First-principles data

According to DFT-HSE06, NaLaOSe (P4/nmm) has a calculated minimum direct band gap of 3.708 eV.
At the DFT-r2SCAN level, the lanthanum yttrium oxide LaYO$_4$ (P1) (+4.5% (010) biaxial strain, out-of-plane dimension fixed) shows a calculated minimum direct band gap of 3.186 eV.
At the B1WC level, TlLaSSe (P$\bar{6}$m2) shows a calculated minimum direct band gap of 3.105 eV.
At the sX-LDA level, the magnesium cadmium selenide MgCd$_4$Se$_5$ (I$\bar{4}$m2) shows a calculated minimum direct band gap of 1.538 eV.
At the DD-RSH-CAM level, the barium tungsten selenide BaWSe$_4$ (I4$_1$/amd) (ε$_{biax}$ = -1% in the (001) plane) shows a calculated minimum direct band gap of 2.192 eV.
According to r²SCAN+rVV10, Al$_6$N$_2$P$_3$As (P3m1) (at the lattice parameters of Ga$_6$N$_2$P$_3$As) (remark: doubtful: the gap is so narrow that the bands may be crossed or inverted) has a calculated minimum direct band gap of 0.054 eV.
At the DFT-HSE06 level, Cd$_3$BeSe$_2$Te$_2$ (Pmm2) shows a calculated minimum direct band gap of 1.559 eV.
At the DFT-PBEsol level, As4S3O (P1) (+3% biaxial strain in the (001) plane, other dimensions held) (remark: doubtful: the gap is so narrow that the bands may be crossed or inverted) shows a calculated minimum direct band gap of 0.244 eV.
According to DFT-r2SCAN, the magnesium zinc oxide Mg$_3$ZnO$_4$ (Cmmm) (+3.6% (001) biaxial strain, out-of-plane dimension fixed) has a calculated minimum direct band gap of 3.687 eV.
At the GW (G0W0 from r²SCAN) level, InScGe2O7 (C2) shows a calculated minimum direct band gap of 5.210 eV.
According to DFT-HSE06, stannite CZGSe (ε$_{biax}$ = -2% in the (001) plane) has a calculated minimum direct band gap of 0.935 eV, an E$_{strain}$ of 4.683 meV/atom and a half-trace of the in-plane stress tensor (compression negative) of -1.725 GPa. Experiment gives unstrained Cu2ZnGeSe4 (I-4) a band gap of 1.38 eV (powder, diffuse reflectance).
According to LMBJ, tetragonal perovskite potassium niobium oxide (uniaxial strain ∥ [001]: -4.5%) has a calculated minimum direct band gap of 3.206 eV.
According to HLE16, Y$_2$MgGeO$_6$ (R$\bar{3}$) has a calculated minimum direct band gap of 5.581 eV.
At the QSGW level, β-cristobalite aluminium phosphate (F$\bar{4}$3m) shows a calculated minimum direct band gap of 10.19 eV.
According to mBJ, the lithium calcium cobalt hydride LiCaCoH$_6$ (F$\bar{4}$3m) (ε$_{biax}$ = -2% in the (110) plane) has a calculated minimum direct band gap of 3.468 eV.
At the DFT-HSE06 level, the aluminum gallium indium nitride Al$_3$GaInN$_5$ (Imm2) (at the lattice parameters of Sc$_3$GaInN$_5$) shows a calculated minimum direct band gap of 2.283 eV.